{"compound": "YLa2Ga3 intermetallic", "space_group": "P4/mmm, no. 123", "method": "PBEsol", "density of states within about 0.2 eV of the Fermi level [states/eV per atom]": 0.511, "shear modulus (Hill average) [GPa]": 32.85, "Young's modulus (Hill average) [GPa]": 83.91, "elastic constant C11 [GPa]": 86.38, "elastic constant C12 [GPa]": 50.91, "elastic constant C13 [GPa]": 50.14}
{"compound": "Li3N", "space_group": "Pm-3m", "method": "PBEsol", "remark": "without LO-TO splitting", "highest zone-center phonon frequency [cm-1]": 685}
{"compound": "lutetium tantalum nitride (LuTaN2)", "space_group": "P63/mmc, no. 194", "method": "r2SCAN+rVV10", "formation energy [eV/atom]": -1.8}
{"compound": "wurtzite beryllium selenide", "space_group": "P63mc, no. 186", "system": "(11-20) plane strained biaxially by -1.5%", "method": "mBEEF", "volume [Å³/atom]": 17}
{"compound": "Mg3Zn3S4Te2", "space_group": "P3m1, no. 156", "method": "r²SCAN", "mean electron effective mass [m_e]": 0.21}
{"compound": "TiCo2In intermetallic", "space_group": "Fm-3m, no. 225", "method": "r²SCAN", "remark": "doubtful", "density of states within about 0.2 eV of the Fermi level [states/eV per atom]": 0.502, "mean Fermi velocity [10⁵ m/s]": 3.518, "spin polarisation near the Fermi level [%]": 14.79, "largest spin moment on one atom [μB]": 1.012}
{"compound": "cadmium monosulfide (CdS)", "space_group": "R3m, no. 160", "method": "r²SCAN", "volume [Å³/atom]": 25, "experiment": "CdS (F-43m): volume = 24.81 Å³/atom (diffraction)"}
{"compound": "lanthanum zirconium nickel germanide (LaZrNi2Ge2)", "space_group": "P-3m1, no. 164", "method": "PBEsol", "formation energy [eV/atom]": -0.8}
{"compound": "TiVCr4", "space_group": "F-43m", "system": "on the lattice of TiTaCr4", "method": "r²SCAN", "remark": "without LO-TO splitting", "highest zone-center phonon frequency [cm-1]": 405}
{"compound": "barium lanthanum gold telluride (BaLaAuTe3)", "space_group": "P21/m, no. 11", "method": "HSE06", "calculated smallest direct gap [eV]": 1.064}
{"compound": "scandium copper silicide (ScCuSi)", "space_group": "P63/mmc, no. 194", "system": "(0001) plane strained biaxially by -0.8%", "method": "PBEsol", "remark": "without LO-TO splitting", "highest zone-center phonon frequency [cm-1]": 378}
{"compound": "W2Ag2CuAl3 intermetallic", "space_group": "P4mm, no. 99", "method": "vdW-DF-cx", "density of states within about 0.2 eV of the Fermi level [states/eV per atom]": 0.558}